Computed values

TiGaAs [P4/nmm] | GGA-PBEsol | wavenumber of the lowest-lying optical phonon at the Brillouin zone centre (negative if imaginary): 82.53 cm-1 | basal-plane resistivity due to electron-phonon scattering at 300 K: 31.40 μΩ·cm | phonon contribution to the c-axis resistivity at 300 K: 51.09 μΩ·cm | λ_ep: 0.933 | electron mean free path at 300 K: 3.091 nm
BaCaPd2O6 [Amm2] | HSE | wavenumber of the lowest-lying optical phonon at the Brillouin zone centre (negative if imaginary): 100.4 cm-1
Mg4VSbAs6 [Cm] | PET-OMAD-S (machine-learned potential) | wavenumber of the lowest-lying optical phonon at the Brillouin zone centre (negative if imaginary): 26.39 cm-1
W3Te5Se [Cm] | optB88-vdW | wavenumber of the lowest-lying optical phonon at the Brillouin zone centre (negative if imaginary): 41.59 cm-1
Al4Ga4TeSe7 [No. 156], +2% [11-20] uniaxial strain | rVV10 | wavenumber of the lowest-lying optical phonon at the Brillouin zone centre (negative if imaginary): 11.82 cm-1
LuLiS2 [No. 166] | vdW-DF2 | wavenumber of the lowest-lying optical phonon at the Brillouin zone centre (negative if imaginary): 134.4 cm-1
NiRh2YB [No. 123], +2% [100] uniaxial strain, lateral dimensions fixed | PET-MAD-S 1.6 (machine-learned potential) | wavenumber of the lowest-lying optical phonon at the Brillouin zone centre (negative if imaginary): 59.01 cm-1
β-MoGe2 [No. 139], under +4.5% shear between [001] and [100] | GGA-PBEsol | wavenumber of the lowest-lying optical phonon at the Brillouin zone centre (negative if imaginary): 177.5 cm-1
InSbCl6 [No. 149] | vdW-DF-cx | wavenumber of the lowest-lying optical phonon at the Brillouin zone centre (negative if imaginary): 33.97 cm-1
CdRb3H5 [No. 140] | GGA-PBEsol | wavenumber of the lowest-lying optical phonon at the Brillouin zone centre (negative if imaginary): 37.44 cm-1 | orientationally averaged electronic relative permittivity ε_r,∞: 3.236 | orientationally averaged refractive index in the long-wavelength limit: 1.799 | double refraction (n_e − n_o): 0.028
LiNaSe [No. 129] | DFT-LDA | wavenumber of the lowest-lying optical phonon at the Brillouin zone centre (negative if imaginary): 102.0 cm-1
1T-VS2 [P-3m1], +2.25% shear strain between [11-20] and [0001] | HSE06+D3(BJ) | wavenumber of the lowest-lying optical phonon at the Brillouin zone centre (negative if imaginary): 205.1 cm-1
2H-SnS2 [P-3m1] | rev-vdW-DF2 | wavenumber of the lowest-lying optical phonon at the Brillouin zone centre (negative if imaginary): 196.4 cm-1 | average κ_L at 300 K: 9.421 W/m-K | κ_L (⊥ c, 300 K): 12.98 W/m-K | lattice contribution to the c-axis thermal conductivity at 300 K: 2.306 W/m-K | isotropic average of the lattice thermal conductivity tensor at 300 K in the absence of isotopic disorder: 9.604 W/m-K [measured: SnS2 (P-3m1): thermal conductivity = 3.45 W/(m K) (nanostructure, 16 nm, in the basal plane, 295 K, microfabricated thermoelectric measurement platform)]
Cu4MgP2 [No. 136], -2.4% biaxial (001) strain at constant perpendicular cell length | GGA-PBEsol | wavenumber of the lowest-lying optical phonon at the Brillouin zone centre (negative if imaginary): 88.62 cm-1
ClF [No. 14] | r2SCAN+D3(BJ) | wavenumber of the lowest-lying optical phonon at the Brillouin zone centre (negative if imaginary): 52.23 cm-1
Mo2Si [I4/mcm] | DFT-LDA | wavenumber of the lowest-lying optical phonon at the Brillouin zone centre (negative if imaginary): 148.9 cm-1